Simulation summary

Q: What does mBJ give for CaHgI2 (space group R-3m, #166)?
A: The hole effective mass m_h* harmonically averaged over directions is 2.916 m₀.

Q: What does DFT (LDA) give for LaLuP2 (space group R-3m, #166) (remark: doubtful: it includes the strain energy of another functional's geometry)?
A: The ΔH_f is -1.54 eV atom⁻¹.

Experiment gives unstrained ZnGeAs2 (I-42d) a volume of 22.40 Å³/atom (diffraction).
Q: What does hybrid DFT (HSE06) give for chalcopyrite ZnGeAs2 (space group I-42d, #122) (uniaxially strained by -3% along [100])?
A: The average volume per atom is 22.5 Å3/atom.

Task: estimate the SevenNet-0 (machine-learned potential) result for NaLaTi2O6 (space group C2/m, #12) (remark: without LO-TO splitting).
Answer: highest phonon wavenumber at q = 0 (without LO–TO splitting) 825 cm^-1

Q: What does optPBE-vdW give for TeSe2 (space group R-3m, #166) (uniaxially strained by +0.5% along [1-100])?
A: The average volume per atom is 29.6 Å3/atom.

Q: What does r2SCAN+D3(BJ) give for ScInCl4Br2 (space group C2)?
A: The average volume per atom is 27.8 Å3/atom.

Task: estimate the DFT (r2SCAN) result for KLaTi2O6 (space group C2/m, #12) (uniaxially strained by -2% along [010]).
Answer: length of lattice vector a 11.45 Å, b-axis lattice constant 5.304 Å, lattice constant c 5.928 Å, density 3.672 g/cm³, mean NN distance 1.980 Å and shortest Ti–neighbor distance in the first coordination shell 1.749 Å

Q: What does DFT (PBEsol) give for NaIrS2 (space group P-3m1, #164) (remark: without LO-TO splitting)?
A: The highest phonon wavenumber at q = 0 (without LO–TO splitting) is 344 cm^-1.